Q: What does PET-OMat-S (machine-learned potential) give for GaAl2 in P-3m1 (-2.4% biaxial strain in the (0001) plane) (remark: without LO-TO splitting)?
A: The ω_max(Γ) is 251 1/cm.

Q: What does r²SCAN give for tetragonal PTO (pressure: 4 GPa)?
A: The mean atomic volume is 12.3 Å³ per atom.
Experimentally, PbTiO3 (P4mm) at ambient pressure has a volume of 12.62 Å³/atom (298 K, diffraction).

Q: What does HSE06 give for TiGeSi₂O₈ in Immm (-2% (100) biaxial strain)?
A: The theoretical min. direct gap is 3.420 eV.

Task: estimate the AM05 result for VCl in Fm3̄m (remark: not the ground state).
Answer: mean atomic volume 16.9 Å³ per atom

Task: estimate the PBE result for TlSe (thallium monoselenide) in P6₃/mmc (+1% (0001) biaxial strain) (remark: doubtful).
Answer: strain energy per atom 1.342 meV per atom

Task: estimate the SevenNet-0 (machine-learned potential) result for YNbO₄ (yttrium niobate) in P2/c (input structure: Pc, No. 7).
Answer: total-energy difference E − E_P2/c 0.00 meV per atom

Q: What does r²SCAN give for HfCrN2 in P-6m2 (on the lattice of HfMoN2) (remark: doubtful)?
A: The density of states within about 0.2 eV of the Fermi energy is 0.352 states/eV per atom and the average Fermi velocity is 1.571 10⁵ m/s.

Task: estimate the PBE+D3(BJ) result for WSe₃ (tungsten triselenide) in P4/mbm.
Answer: cell length a 11.80 Å, unit cell dimension c 3.851 Å, density 5.210 g/cm3, average distance from each atom to its closest neighbor 2.310 Å, smallest first-neighbour distance of selenium 2.267 Å and largest Se–ligand distance in the first coordination shell 2.437 Å

Q: What does PET-MAD-S 1.6 (machine-learned potential) give for Cs₅Cl₄I in P4/mmm?
A: The lowest optical phonon frequency at Γ (imaginary shown as negative) is -32.12 1/cm.

Q: What does SevenNet-0 (machine-learned potential) give for polarite (BiPd) (+0.5% uniaxial deformation along [100])?
A: The strain energy per atom is 0.053 meV per atom and the uniaxial stress (tension positive) is 0.155 GPa.

Task: estimate the PBE result for LiPSe₂ in Cc (constrained to the LiAsSe₂ lattice) (remark: doubtful).
Answer: me* 0.39 m_0

Task: estimate the PBE+U result for Sr₃CrO₄F in I4/mcm.
Answer: maximum atom-resolved spin moment 2.830 μ_B

Task: estimate the vdW-DF-C09 result for FeSnS₃ in R3m (remark: not the ground state).
Answer: density of states within about 0.2 eV of the Fermi energy 0.848 states/eV per atom, spin polarization near EF -65.50 % and maximum atom-resolved spin moment 1.297 μ_B

Q: What does PBEsol give for Cu2InGaO4 in P-3m1 (+2.4% uniaxial strain along [1-100])?
A: The strain energy per atom is 2.719 meV per atom and the uniaxial stress (tension positive) is 3.115 GPa.

Task: estimate the PBEsol result for InGaAl₂Sb₄ in Amm2.
Answer: lowest optical phonon frequency at Γ (imaginary shown as negative) 30.89 1/cm

Q: What does PET-OMat-S (machine-learned potential) give for SiO2 in P6422 (+4.5% biaxial strain in the (0001) plane)?
A: The lowest optical phonon frequency at Γ (imaginary shown as negative) is -31.42 1/cm.

Q: What does PBE+D3(BJ) give for VAsO₅ (vanadyl arsenate) in Pmn2₁ (-1.5% (001) biaxial strain)?
A: The mean atomic volume is 12.9 Å³ per atom.
When unstrained VAsO5 (P21/c) is measured, the volume is 11.92 Å³/atom (298 K, diffraction).

Q: What does PBE+D4 give for Ba₂H₃NO₆ in P6̄2m (-1% uniaxial deformation along [0001])?
A: The mean atomic volume is 13.6 Å³ per atom.
Experimentally, unstrained Ba2H3NO6 (P-62m) has a volume of 13.09 Å³/atom (150 K, diffraction).

Task: estimate the PET-OMAD-S (machine-learned potential) result for Ge₂N₂O in Cc.
Answer: mean atomic volume 9.6 Å³ per atom
Experimentally, Ge2N2O (Cmc21) has a volume of 13.68 Å³/atom (diffraction).

Q: What does MACE-MPA-0 (machine-learned potential) give for Hf₂V₂CN₃ in C2/m (+1% (100) biaxial strain)?
A: The strain energy per atom is 2.609 meV per atom and the ⟨σ∥⟩ (tension positive) is 3.925 GPa.

Task: estimate the rigid-ion Morse (force field) result for ZnO (zinc(II) oxide) in Fm3̄m (constrained to the NiO lattice).
Answer: longitudinal wave speed cL in a polycrystal 6.582 km/s, polycrystalline transverse sound velocity 3.820 km/s and θD from elastic constants 602.5 K
As measured, unstrained ZnO (P63mc) has a longitudinal speed of sound of 6.33 km/s and a Debye temperature of 416 K. As measured, unstrained ZnO (wurtzite, P63mc) has a transverse speed of sound of 2.833 km/s (single crystal, 293 K, Hill average from single-crystal constants, ultrasonic pulse).

Task: estimate the HSE03 result for HfZrTiSiO₈ in I4̄m2 (+1% (110) biaxial strain).
Answer: theoretical min. direct gap 5.010 eV

Q: What does PBEsol give for NbN (niobium mononitride) in Fm3̄m?
A: The formation energy from the elements is -1.20 eV per atom.
In the lab, NbN (phase not stated) shows a formation enthalpy of -236.4 kJ/mol (298.15 K).

Q: What does LDA give for Mg₄SeTe₃ in P3m1?
A: The theoretical min. direct gap is 1.755 eV.

Task: estimate the GW (G0W0@PBE) result for WSe₂ (tungsten diselenide) in P6₃/mmc (constrained to the WS₂ lattice) (remark: doubtful).
Answer: theoretical band gap 1.01 eV
As measured, unstrained WSe2 (P63/mmc) has a band gap of 1.35 eV (295 K, optical absorption and photoresponse).

Q: What does LDA give for RbOH (rubidium hydroxide) in P2₁/m (+1.5% (010) biaxial strain)?
A: The direction-averaged hole mass mh (harmonic mean) is 1.661 m_0, the strain energy per atom is 0.883 meV per atom and the ⟨σ∥⟩ (tension positive) is 0.787 GPa.

Task: estimate the PET-OMat-S+D3(BJ) (machine-learned potential) result for Ca₃MnO₄ in C2/m (+1% (010) biaxial strain).
Answer: mean atomic volume 13.2 Å³ per atom

Q: What does PBEsol give for ZnTe in F-43m?
A: The cell length a is 6.066 Å, the density is 5.743 g/cm3, the average distance from each atom to its closest neighbor is 2.627 Å, the smallest first-neighbour distance of zinc is 2.627 Å and the largest Zn–ligand distance in the first coordination shell is 2.627 Å.
Measurements on ZnTe (F-43m) find a = 6.101 Å (powder, X-ray diffraction) and a density of 5.64 g/cm³ (300 K).

Q: What does PET-OMat-S (machine-learned potential) give for CoRu₂Cu in P6̄m2?
A: The B0 is 212 GPa.

Task: estimate the PBE+D3(BJ) result for GaAs in P63/mmc.
Answer: density of states within about 0.2 eV of the Fermi energy 0.419 states/eV per atom and average Fermi velocity 8.896 10⁵ m/s

Task: estimate the PBEsol result for La4HfZr2O12 in R-3 (+1% uniaxial strain along [11-20]).
Answer: mean atomic volume 13.5 Å³ per atom

Task: estimate the r²SCAN result for elpasolite Cs2LiLaCl6 in Fm-3m (+2.25% shear strain between [001] and [110]).
Answer: strain energy per atom 0.553 meV per atom and tangential stress 0.255 GPa